Calculated properties

HSE06 gives Hg7Cu (Fmmm) (on the lattice of Ag7Cu) (remark: doubtful) an average DOS within approximately ±0.2 eV of the Fermi level of 0.307 states/eV per atom.

HSE06 gives TiVMoCo (F-43m) an average DOS within approximately ±0.2 eV of the Fermi level of 0.344 states/eV per atom and a ⟨v_F⟩ of 2.253 10⁵ m/s.

Experimentally, BeO (P63mc) has a density of 3 g/cm³ (fiber). r2SCAN predicts that BeO (F-43m) has a unit cell dimension a of 3.801 Å, a mass density of 3.024 g cm⁻³, an average nearest-neighbor distance of 1.646 Å and a minimum nearest-neighbour distance for Be of 1.646 Å.

HSE06 gives Pd2NiIn4 (R-3m) a formation energy of -0.35 eV/atom.

HSE06 predicts that W has an average DOS within approximately ±0.2 eV of the Fermi level of 0.300 states/eV per atom and a ⟨v_F⟩ of 9.710 10⁵ m/s.

r2SCAN gives Si3Ge2C (Imm2) an average DOS within approximately ±0.4 eV of the Fermi level of 0.068 states/eV per atom, a highest Γ-point phonon frequency of the simulation cell of 748.2 1/cm and an energy of mixing ΔE_mix (reference states: Si5C and Ge5C, both in space group Imm2) of -46.84 meV per atom.

PBEsol gives SrCa3Te3S (Amm2) an incompressibility of 43 GPa.

HSE06 predicts that Cd2MgZn3Se6 (P1) (on the lattice of Cd2MgZn3S6) has a calculated E_g (direct) of 2.713 eV.

SCAN+rVV10 predicts that Ta3In (P4/mmm) has a volume of 18.3 Å³ per atom.

PBEsol gives Sc2Pd2ZnAu (Amm2) an incompressibility of 130 GPa.

vdW-DF3-opt2 predicts that SrCaPt3Cu (R3m) has a volume of 18.6 Å³ per atom.

HSEsol predicts that MnCoNi10 (C2/m) has a calculated VBM–CBM gap of 0.00 eV.

LDA predicts that Cr3WSb8 (P422) has a magnetization M of 0.62 μB per atom.

GFN1-xTB (tight binding) predicts that Sn3Si2 (Imm2) (+1% uniaxial strain parallel to [010]) has a strain energy of 0.474 meV per atom and a uniaxial tensile stress (negative in compression) of 0.578 GPa.

HSE06 gives ZrAgAl (P-6m2) a Debye temperature from elastic constants of 385.7 K.

PBEsol gives LuGaB2O6 (R-3) a volume of 9.9 Å³ per atom.

r2SCAN predicts that monoclinic V6C5 (C2/m) (remark: without LO-TO splitting) has an ω_max(Γ) of 814 1/cm.

non-SCC DFTB (tight binding) predicts that w-BN (P6_3mc) ((11-20) plane strained biaxially by +1%, remaining dimensions unchanged) has a strain energy of 2.798 meV per atom and a ⟨σ_∥⟩ (tension positive) of 6.839 GPa.

WC gives BaScGaTe4 (P-42m) a calculated VBM–CBM gap of 1.72 eV.

LDA gives CsRb2MgBr5 (Immm) (+0.75% biaxial strain parallel to (100)) a volume of 34.9 Å³ per atom.

LDA gives Cd4ZnO5 (I4) (remark: doubtful: it includes the strain energy of another functional's geometry) a formation energy of -1.32 eV/atom.

PET-OMAD-S+D3(BJ) (machine-learned potential) gives kesterite Cu2ZnGeS4 (I-4) (+2% biaxial strain in the (100) plane) a volume of 17.8 Å³ per atom.

r2SCAN predicts that ZrTi2InB (P4/mmm) has a product of resistivity and electron mean free path along the c direction of 15.55 10⁻¹⁶ Ω m².

PBEsol gives AgZn2 (P-3m1) a second-order elastic constant C13 of 68.56 GPa, a second-order elastic constant C33 of 186.1 GPa, a second-order elastic constant C44 of 22.81 GPa, a ν_VRH of 0.377, an aggregate compressional wave velocity V_P of 3.974 km/s and a transverse acoustic velocity v_T in polycrystalline form of 1.767 km/s.

PBEsol+D3(BJ) predicts that AgSnSb (F-43m) (+0.75% uniaxial strain parallel to [001]) has a volume of 24.5 Å³ per atom.

PET-OMat-S+D3(BJ) (machine-learned potential) gives ZrSe2 (R-3m) (+0.75% biaxial strain parallel to (0001)) a volume of 25.3 Å³ per atom.

PBEsol predicts that Cs3WO3F3 (R3) has a static dielectric constant κ of 9.4.

PBEsol gives Cs2RbKI4 (Cmmm) a formation energy of -1.66 eV/atom.

rigid-ion Morse (force field) gives Sr2ZrTiO6 (C2/m) a lowest ω_opt(Γ) (< 0 if imaginary) of 21.10 1/cm.

PBEsol gives Ta3NbRh4In2 (Amm2) (+1.6% biaxial strain parallel to (010)) a lowest ω_opt(Γ) (< 0 if imaginary) of 73.46 1/cm.

In experiments on Si0.5Ge0.5 (diamond-type random alloy, Fd-3m), the highest zone-centre phonon is 490 cm⁻¹ (film, 300 K, Raman scattering). LDA predicts that SiGe (P6_3mc) (remark: without LO-TO splitting) has an ω_max(Γ) of 411 1/cm.

r2SCAN predicts that MgZnCd2Se4 (Cm) has a mass density of 4.928 g cm⁻³, an average nearest-neighbor distance of 2.534 Å, a unit cell dimension a of 14.00 Å, a unit-cell edge length b of 4.209 Å, a c of 7.322 Å and a lattice angle β of the conventional cell of 99.87 °.